Simulation summary

Formula	Symmetry	System	Functional	Result	experiment
Sr$_{2}$ZrMnO$_{6}$	No. 123	-	CHGNet 0.3.0 (machine-learned potential)	C$_{44}$ 50.73 GPa; Poisson's ratio ν$_{H}$ in the Hill approximation 0.292; polycrystalline longitudinal elastic wave velocity v$_{l}$ 6.508 km/s; polycrystalline transverse sound velocity 3.525 km/s; Θ$_{D}$ (elastic) 493.9 K	-
Zr3Se2S4	P-1	+0.5% biaxial strain in the (001) plane	CHGNet 0.3.0+D3(BJ) (machine-learned potential)	elastic strain energy 0.254 meV per atom; average in-plane stress (tensile positive) 0.382 GPa	-
Sr2SnRuO6	I4/m, no. 87	-	GGA-PBEsol	ρ 6.466 g/cc; mean distance to the closest neighbouring atom 2.106 Å; unit-cell parameter a 5.580 Å	-
omeiite (OsAs2)	Pnnm	-	GGA-PBE	calculated E$_{g}$ 0.6 eV	optical gap = 0.9 eV (at 300 K, by optical reflection, on a polycrystal)
Si$_{5}$C$_{3}$	No. 6	uniaxially strained by -1% along [100]	r²SCAN	electronic DOS in a window of about ±0.2 eV centered on the Fermi energy 0.120 states/eV per atom; elastic strain energy 1.257 meV per atom; uniaxial stress σ (positive in tension) -3.183 GPa	-
BiSbSeTe$_{2}$	-	sheet, uniaxial ε = +1.5% along the shortest lattice translation	GGA-PBEsol	orientationally averaged effective hole mass (harmonic average) 0.899 m_e; elastic strain energy 1.306 meV per atom; 2D uniaxial stress σ (positive in tension) 0.910 N/m	-
Y$_{3}$CdAlS$_{7}$	No. 173	ε$_{biax}$ = -0.75% in the (0001) plane	GGA-PBEsol	calculated min. direct gap 2.092 eV	-
Li$_{2}$GeTeO$_{6}$	No. 146	ε$_{biax}$ = -1% in the (0001) plane	GGA-PBE	average volume per atom 10 Å³ per atom	-
empressite (AgTe)	-	-	MACE-MPA-0 (machine-learned potential)	average volume per atom 28 Å³ per atom	volume = 25.74 Å³/atom (diffraction)
Eu$_{2}$Ag$_{3}$Si$_{5}$	No. 72	-	PBE+U	total magnetic moment per atom 1.4 μB per atom	-
BaTiO3	C2221	-	PBEsol0	calculated min. direct gap 4.338 eV	BaTiO3 (tetragonal, P4mm): smallest direct gap = 3.05 eV (single crystal, 298 K, from k^2 extrapolation, optical absorption edge)
Rb3Bi	Fm-3m	at 2 GPa	GGA-PBEsol	electron effective mass m* 0.09 m_e	-